DFT results

compound; symmetry; system; functional; remark; result; lab value
Cs2LuScTe4; R-3m; -; r2SCAN meta-GGA; -; bulk modulus 31 GPa; -
CoSnAl2; Cmcm; -; DFT-LDA; doubtful: it includes the strain energy of another functional's geometry; formation energy -0.2 eV per atom; -
C6H6BIO2; P-1; at 1 GPa; PET-OMat-S+D3(BJ) (machine-learned potential); -; volume 11 Å³ per atom; C6H6BIO2 (P-1) at ambient pressure: volume = 12.37 Å³/atom (193 K, diffraction)
molybdenum dioxide (MoO2); Pa-3; in the RuO2 lattice; PBEsol+DMFT; -; "largest lasting moment of a d shell in the paramagnet 1.299 μB; largest instantaneous moment of a d shell 1.997 μB; mass enhancement of the quasiparticles 3.282"; -
BiGa2AlN4; Aem2; -; HSE06 hybrid DFT; -; calculated band gap 1.0 eV; -
Hg2Cd2S2TeSe; P1; -; r2SCAN meta-GGA; -; volume 29 Å³ per atom; -
Ti4Mn3Rh; P4/mmm; -; DFT-LDA; doubtful: it includes the strain energy of another functional's geometry; formation energy -0.5 eV per atom; -
In2Al3PAs4; Imm2; -; r2SCAN meta-GGA; -; hole mass (harmonic mean over directions) 0.225 m_e; -